Simulation summary

AlPS₄ (P4̄2c, #112)
functional: rev-vdW-DF2
density: 1.97 g/cm³
energy above competing phases: 41 meV/atom

YScSb2 (R-3m)
functional: phonons alone in r²SCAN, at 300 K
mean free path of electrons at 300 K in r2SCAN: 31.9 nm

normal spinel Mg₂TiO₄ (Fd3̄m, #227)
functional: DFT-r2SCAN
bulk modulus: 167 GPa
shear modulus: 89 GPa
Young's modulus: 226 GPa
observed: bulk modulus = 166 GPa (cubic inverse spinel, powder, 300 K, high-pressure XRD)

Bi2MgSe4 (I-4m2)
functional: r²SCAN+rVV10
magnetic moment: 0.0 μB per atom

Th-Tc-Al compound ThTcAl (Imm2, #44)
functional: r²SCAN+rVV10
formation energy: -0.4 eV per atom

Ge₂TeSe (P6₃mc, #186), temperature: 600, bands: hse06, carriers: holes, doping: 19
functional: strained cells' levels (r²SCAN, without spin-orbit coupling)
holes' deformation potential: 4.6 eV

potassium sodium aluminum arsenide (K₂NaAlAs₂) (Ibam, #72)
functional: DD-r²SCANH with spin-orbit coupling
theoretical band gap: 2.5 eV

monoclinic Li₂SO₄
functional: r²SCAN+rVV10
formation energy: -2.1 eV per atom
observed: formation enthalpy = -343.33 kcal/mol (β)